At the HSE06+D3 level, monoclinic ZrSn2S4Se2 (Cm) (uniaxially strained by +2.4% along [010], zero transverse strain) shows an electron effective mass of 0.71 m_e. At the r2SCAN+rVV10 level, orthorhombic Y4AgAuZn2 (Pmm2) shows a density of states within about 0.2 eV of the Fermi level of 0.631 states/eV per atom. At the r2SCAN level, LaTaO4 (Cmc21) (+2.25% shear strain between [001] and [100]) shows an electron effective mass of 1.51 m_e. At the r2SCAN level, Al2S3 (Imm2) shows an electron effective mass of 0.41 m_e. At the HSE06 level, MgGeO3 ilmenite (uniaxially strained by +1% along [0001], zero transverse strain) shows a calculated band gap of 5.9 eV. In the lab, unstrained MgGeO3 (Pbca) shows an optical gap of 5.68 eV (polycrystal, 295 K, diffuse reflectance). At the PBEsol level, TiFe2Ga (P4/mmm) (remark: without LO-TO splitting) shows a highest zone-center phonon of 311 cm-1. According to SG4, monoclinic Sr2Ni2SnSi3 (Cm) (-0.75% uniaxial strain parallel to [100]) has a density of states within about 0.4 eV of the Fermi level of 0.455 states/eV per atom. At the LDA level, monoclinic Ca2MoO5 (C2) (remark: doubtful) shows a hole mass (harmonic mean over directions) of 2.310 m_e. According to PET-OMat-S (machine-learned potential), tetragonal HfPd (P4/nmm) (+1.5% isotropic strain within the (110) plane) has a volume of 19 Å³/atom. According to r2SCAN, hexagonal Sc2Al (P6_3/mmc) (+1% isotropic strain within the (10-10) plane) has a lattice constant c of 6.230 Å, a density of 2.996 g/cm³, a mean distance to the nearest neighbour of 2.918 Å, a shortest distance from Al to its first shell of neighbours of 2.820 Å, a longest distance from Al to its first shell of neighbours of 3.248 Å and a strain normal to the (10-10) plane of -0.618 %. As measured, unstrained Sc2Al (Ni2In type, P63/mmc) has a = 4.888, c = 6.166 Å (powder, X-ray diffraction). According to HSE06, tetragonal Ac2HfN2S2 (I4/mmm) (+1.5% uniaxial strain parallel to [001]) has a lattice constant a of 4.288 Å, a lattice constant c of 15.35 Å, a density of 8.526 g/cm³, a mean distance to the nearest neighbour of 2.480 Å, a shortest distance from S to its first shell of neighbours of 2.647 Å and a longest distance from S to its first shell of neighbours of 2.647 Å. At the GW (G₀W₀@HSE06) level, trigonal In2Ga3Al3P8 (P3m1) shows a calculated smallest direct gap of 2.243 eV. At the WC level, rhombohedral NiSnCl6 (R-3) shows a magnetic moment of 0.2 μB/atom. At the r2SCAN+rVV10 level, orthorhombic Nb2W2CN2 (Imm2) (remark: doubtful: it includes the strain energy of another functional's geometry) shows a formation energy of -0.6 eV/atom. At the SevenNet-l3i5 (machine-learned potential) level, orthorhombic ordered W0.75Mo0.25O3 (Pmm2) (+1% isotropic strain within the (010) plane) shows an energy relative to the unstrained cell of 1.951 meV/atom and a mean in-plane stress, positive in tension of 2.110 GPa. At the PET-OMat-S (machine-learned potential) level, trigonal IrC6N6H3 (P-31m) shows a volume of 14 Å³/atom. At the PBEsol level, triclinic La4Pd3Rh (P-1) (+1% isotropic strain within the (001) plane) shows a volume of 24 Å³/atom. At the r2SCAN+rVV10 level, ZrSnTe4 (Cmc21) shows a formation energy of -0.6 eV/atom. At the r2SCAN+rVV10 level, alpha-PbO (P4/nmm) (+2% uniaxial strain along [100], other dimensions held) shows an energy relative to the unstrained cell of 1.817 meV/atom and a uniaxial stress, positive in tension of 1.444 GPa. According to PBEsol, monoclinic Sb3GaPAs3 (Cm) has a density of 5.564 g/cm³, a mean distance to the nearest neighbour of 2.572 Å, a lattice constant a of 16.31 Å, a lattice constant b of 3.916 Å, a lattice constant c of 6.580 Å and a β of the conventional cell of 101.2 °. At the HSE06+D3 level, rhombohedral YOBr (R-3m) (using the YOCl cell parameters) shows a calculated band gap of 5.0 eV. At the PBEsol+DMFT level, tetragonal Ni3Ag (I4/mmm) shows a largest lasting moment of a d shell in the paramagnet of 0.395 μB, a largest instantaneous moment of a d shell of 1.019 μB and a mass enhancement of the quasiparticles of 2.725. According to r2SCAN, RhLiZnGa (Pm) (+2.25% uniaxial strain along [001], other dimensions held) has a density of states within about 0.2 eV of the Fermi level of 0.269 states/eV per atom, an energy relative to the unstrained cell of 3.451 meV/atom and a uniaxial stress, positive in tension of 3.639 GPa. According to HSE06+D3(BJ), monoclinic C5H5NO3S (P2_1/c) (at 2 GPa) (remark: doubtful) has a hole mass (harmonic mean over directions) of 5.572 m_e.